{"formula": "β-quartz-type AlPO₄", "xc": "r2SCAN meta-GGA", "volume per atom [Å3/atom]": 14.2, "lab value": "AlPO4 (P3221): volume = 12.88 Å³/atom (298 K, diffraction)"}
{"formula": "BaGa₂TiO₆", "sg": "No. 162", "xc": "r2SCAN meta-GGA", "net magnetization [μB/atom]": 0.00}
{"formula": "Sr2ZrReO6", "sg": "I4/m", "xc": "HSE06 hybrid DFT", "calculated band gap [eV]": 1.86}
{"formula": "Ni3V2O6", "sg": "P-1", "xc": "r²SCAN+U", "ρ [g cm⁻³]": 5.68, "energy above the convex hull of competing phases [meV per atom]": 68}
{"formula": "LuAg₃Br₆", "sg": "No. 15", "xc": "r²SCAN+rVV10", "ρ [g cm⁻³]": 5.75, "energy above the convex hull of competing phases [meV per atom]": 31, "cohesive energy [eV atom⁻¹]": 3.35}
{"formula": "PtSO4", "sg": "Im-3m", "xc": "r2SCAN meta-GGA", "net magnetization [μB/atom]": 0.00}
{"formula": "ZnHfO3", "sg": "Pc", "xc": "r2SCAN meta-GGA", "volume per atom [Å3/atom]": 11.4}
{"formula": "Ta₃AgSi", "sg": "No. 127", "xc": "r2SCAN meta-GGA", "ρ [g cm⁻³]": 13.42, "energy above the convex hull of competing phases [meV per atom]": 362, "cohesive energy [eV atom⁻¹]": 6.31, "DOS(EF) [per eV per atom]": 0.54}